Q: What does PET-OMat-S (machine-learned potential) give for cubic Au₇Cu in Fm3̄m, No. 225 (remark: without LO-TO splitting)?
A: The highest phonon wavenumber at q = 0 (without LO–TO splitting) is 154 1/cm.

Q: What does PBEsol give for LiZrPtGa in F-43m (+1.5% biaxial strain in the (001) plane) (remark: without LO-TO splitting)?
A: The highest phonon wavenumber at q = 0 (without LO–TO splitting) is 385 1/cm.

Q: What does optB88-vdW give for D022 Pd₃In (remark: without LO-TO splitting)?
A: The highest phonon wavenumber at q = 0 (without LO–TO splitting) is 196 1/cm.

Task: estimate the r2SCAN result for rhombohedral CsOsF₆ in R3̄, No. 148 (uniaxial strain ε = -1.5% along [11̄00]) (remark: without LO-TO splitting).
Answer: highest phonon wavenumber at q = 0 (without LO–TO splitting) 675 1/cm

Task: estimate the HSE06 result for cubic Cs₂SrCaI₆ in Fm3̄m, No. 225 (remark: without LO-TO splitting).
Answer: highest phonon wavenumber at q = 0 (without LO–TO splitting) 176 1/cm

Task: estimate the optPBE-vdW result for tetragonal CoNi₂Cu in P4/mmm, No. 123 (fixed CoPt₂Cu cell) (remark: without LO-TO splitting).
Answer: highest phonon wavenumber at q = 0 (without LO–TO splitting) 180 1/cm

Task: estimate the PET-OMat-S (machine-learned potential) result for tetragonal SrRhZnAl₂ in I4mm, No. 107 (remark: without LO-TO splitting).
Answer: highest phonon wavenumber at q = 0 (without LO–TO splitting) 291 1/cm

Task: estimate the PET-MAD-S 1.6+D3(BJ) (machine-learned potential) result for hexagonal Sr₂Ag₂PAs in P6̄m2, No. 187 (3 GPa) (remark: without LO-TO splitting).
Answer: highest phonon wavenumber at q = 0 (without LO–TO splitting) 242 1/cm

Q: What does r2SCAN give for orthorhombic LaYCo₂Ge₂Si₄ in Amm2, No. 38 (remark: without LO-TO splitting)?
A: The highest phonon wavenumber at q = 0 (without LO–TO splitting) is 400 1/cm.

Task: estimate the PET-MAD-S 1.6 (machine-learned potential) result for orthorhombic Ta₂WCN₂ in Amm2, No. 38 (remark: without LO-TO splitting).
Answer: highest phonon wavenumber at q = 0 (without LO–TO splitting) 617 1/cm

Task: estimate the r2SCAN result for monoclinic GaAl₂N₂P in Cm, No. 8 (-1.2% (100) biaxial strain) (remark: without LO-TO splitting).
Answer: highest phonon wavenumber at q = 0 (without LO–TO splitting) 699 1/cm

Q: What does PET-MAD-S 1.6 (machine-learned potential) give for orthorhombic Al₃NPAs in Imm2, No. 44 (remark: without LO-TO splitting)?
A: The highest phonon wavenumber at q = 0 (without LO–TO splitting) is 548 1/cm.

Measurements on C (diamond, Fd-3m) find a highest zone-centre phonon of 1332.3 cm⁻¹ (triply degenerate, only first-order mode, Raman).
Task: estimate the r2SCAN+rVV10 result for rhombohedral graphite (C) in R3̄m, No. 166 (remark: without LO-TO splitting).
Answer: highest phonon wavenumber at q = 0 (without LO–TO splitting) 1594 1/cm

Task: estimate the r2SCAN result for hexagonal Zr₂CSb in P6₃/mmc, No. 194 (remark: without LO-TO splitting).
Answer: highest phonon wavenumber at q = 0 (without LO–TO splitting) 529 1/cm

Q: What does PBEsol give for trigonal LiTlZrF₆ in P312, No. 149 (+3% (0001) biaxial strain) (remark: without LO-TO splitting)?
A: The highest phonon wavenumber at q = 0 (without LO–TO splitting) is 560 1/cm.

Q: What does HSE12s give for cubic W₃In in Pm3̄n, No. 223 (remark: without LO-TO splitting)?
A: The highest phonon wavenumber at q = 0 (without LO–TO splitting) is 227 1/cm.

Task: estimate the GAM result for tetragonal Na₂TlNbO₄ in I4̄2m, No. 121 (-2% (001) biaxial strain) (remark: without LO-TO splitting).
Answer: highest phonon wavenumber at q = 0 (without LO–TO splitting) 771 1/cm

Task: estimate the r2SCAN result for tetragonal LaCuTe in P4/nmm, No. 129 (fixed LaAuTe cell) (remark: without LO-TO splitting).
Answer: highest phonon wavenumber at q = 0 (without LO–TO splitting) 125 1/cm

Q: What does PET-OMAD-S (machine-learned potential) give for tetragonal Na₂AuH₅ in I4mm, No. 107 (remark: without LO-TO splitting)?
A: The highest phonon wavenumber at q = 0 (without LO–TO splitting) is 1986 1/cm.

Task: estimate the SevenNet-0 (machine-learned potential) result for trigonal GaB₂P₃ in P3m1, No. 156 (remark: without LO-TO splitting).
Answer: highest phonon wavenumber at q = 0 (without LO–TO splitting) 634 1/cm

Task: estimate the PET-OMat-S+D3(BJ) (machine-learned potential) result for rhombohedral Na₂InRhCl₆ in R3, No. 146 (remark: without LO-TO splitting).
Answer: highest phonon wavenumber at q = 0 (without LO–TO splitting) 247 1/cm

Task: estimate the PET-OMAD-S (machine-learned potential) result for tetragonal TlAlPAs in P4̄m2, No. 115 (remark: without LO-TO splitting).
Answer: highest phonon wavenumber at q = 0 (without LO–TO splitting) 390 1/cm

Task: estimate the PET-OMAD-S (machine-learned potential) result for cubic WSe₃ in Pm3̄m, No. 221 (+2.4% (001) biaxial strain, out-of-plane dimension fixed) (remark: without LO-TO splitting).
Answer: highest phonon wavenumber at q = 0 (without LO–TO splitting) 239 1/cm

Q: What does r2SCAN give for perovskite YRuO₃ (+2.4% (010) biaxial strain) (remark: without LO-TO splitting)?
A: The highest phonon wavenumber at q = 0 (without LO–TO splitting) is 625 1/cm.

Q: What does HSE06 give for hexagonal SrAg₅ in P6/mmm, No. 191 (+3% (112̄0) biaxial strain, out-of-plane dimension fixed) (remark: without LO-TO splitting)?
A: The highest phonon wavenumber at q = 0 (without LO–TO splitting) is 152 1/cm.

Task: estimate the PBEsol result for LiYAuAl in F-43m (remark: without LO-TO splitting).
Answer: highest phonon wavenumber at q = 0 (without LO–TO splitting) 340 1/cm

Task: estimate the rVV10 result for monoclinic HfPtS₂Se₂ in C2/m, No. 12 (remark: without LO-TO splitting).
Answer: highest phonon wavenumber at q = 0 (without LO–TO splitting) 294 1/cm

Q: What does PBEsol give for monoclinic Ag₂ZnIn₂Se₄S in Cm, No. 8 (remark: without LO-TO splitting)?
A: The highest phonon wavenumber at q = 0 (without LO–TO splitting) is 321 1/cm.

Q: What does PBEsol give for MgIr3 in Imm2 (remark: without LO-TO splitting)?
A: The highest phonon wavenumber at q = 0 (without LO–TO splitting) is 346 1/cm.

In the lab, LaVO4 (monoclinic monazite, P21/c) at ambient pressure shows a highest zone-centre phonon of 874.1 cm⁻¹ (powder, 300 K, Raman spectroscopy).
Task: estimate the PBEsol result for tetragonal LaVO₄ (1.5 GPa) (remark: without LO-TO splitting).
Answer: highest phonon wavenumber at q = 0 (without LO–TO splitting) 879 1/cm

Task: estimate the PET-MAD-S 1.6 (machine-learned potential) result for cubic Y₂AuPd in Fm3̄m, No. 225 (remark: without LO-TO splitting).
Answer: highest phonon wavenumber at q = 0 (without LO–TO splitting) 164 1/cm

Q: What does PET-OMAD-S (machine-learned potential) give for tetragonal HfZr₂CN₂ in I4mm, No. 107 (remark: without LO-TO splitting)?
A: The highest phonon wavenumber at q = 0 (without LO–TO splitting) is 593 1/cm.